Relaxed structures from a DFT study of Ru on Mo's site in MoTe2 (P63/mmc)

They can include metastable forms and reference structures, such as a clean host or a free molecule. Learned potentials proposed many of the starting structures, and made any amorphous part.

A periodic cell (Mo17RuTe36, charge -2), relaxed in DD-RSH-CAM:
54
Lattice="10.6266 0 0 5.3133 9.2029 0 0 0 14.1809" pbc="T T T"
Te 12.364 7.196 1.626
Te 1.858 0.965 1.695
Te 5.333 0.993 1.73
Te 7.056 4.127 1.743
Te 8.891 7.183 1.744
Te 3.485 4.084 1.843
Te 5.313 7.189 1.81
Te 8.933 1.083 1.926
Te 10.61 3.99 1.918
Mo 3.547 1.922 3.541
Ru 10.927 1.871 3.542
Mo 6.952 2.097 3.542
Mo 5.324 5.116 3.543
Mo 8.763 5.208 3.544
Mo 12.354 5.33 3.543
Mo 14.013 8.07 3.543
Mo 7.165 8.226 3.542
Mo 10.691 8.164 3.542
Te 8.934 1.083 5.157
Te 10.613 3.99 5.168
Te 3.485 4.084 5.242
Te 7.057 4.125 5.342
Te 5.315 7.189 5.277
Te 8.89 7.184 5.34
Te 1.859 0.965 5.389
Te 5.332 0.993 5.353
Te 12.364 7.197 5.459
Te 10.621 2.047 8.85
Te 5.302 5.117 8.847
Te 12.388 5.113 8.849
Te 3.538 2.051 8.857
Te 7.08 2.052 8.852
Te 8.85 5.112 8.855
Te 7.077 8.178 8.853
Te 10.62 8.185 8.856
Te 14.164 8.188 8.854
Mo 1.768 1.026 10.631
Mo 5.316 1.031 10.633
Mo 8.856 1.036 10.631
Mo 3.538 4.103 10.632
Mo 7.076 4.099 10.633
Mo 10.627 4.091 10.632
Mo 5.311 7.161 10.632
Mo 8.853 7.163 10.632
Mo 12.394 7.162 10.632
Te 10.622 2.045 12.412
Te 3.538 2.05 12.408
Te 7.083 2.051 12.412
Te 5.302 5.117 12.416
Te 8.851 5.112 12.41
Te 12.388 5.113 12.414
Te 7.078 8.179 12.41
Te 10.62 8.184 12.408
Te 14.164 8.188 12.408
